PBE gives cubic RbCdF₃ (rubidium cadmium fluoride) in #221 (on the lattice of CsCdF3) a low-frequency dielectric constant of 19.9.
RPBE predicts that orthorhombic TiMoS₅ in #31 (at 4 GPa) has an average DOS within approximately ±0.4 eV of the Fermi level of 0.563 states/eV per atom.
GFN1-xTB (tight binding) predicts that a 2D sheet of HfPt₃Se₈ (+0.8% biaxial strain in its plane) has a computed VBM–CBM gap of 0.70 eV.
r²SCAN gives cubic Ta₃Hg in #221 a cell volume per atom of 18.3 Å³/atom.
PW91 gives NiCu3 in Pm-3m a cell volume per atom of 11.5 Å³/atom.
PET-OMat-S (machine-learned potential) gives Cu2ZnSnSe4 in I-42m (-2% uniaxial strain along [001]) a cell volume per atom of 23.8 Å³/atom. When unstrained Cu2ZnSnSe4 (I-42m) is measured, the volume is 22.93 Å³/atom (diffraction).
HSE06 gives tetragonal ordered Si₀.₂₅Ge₀.₇₅ in #115 (+2.4% biaxial strain in the (001) plane) a computed VBM–CBM gap of 0.62 eV.
PBEsol gives monoclinic BeHgZn₂Te₄ in #6 (+3% biaxial strain in the (001) plane) a largest Hg–ligand distance in the first coordination shell of 2.808 Å and a strain along the (001) plane normal of -2.247 %.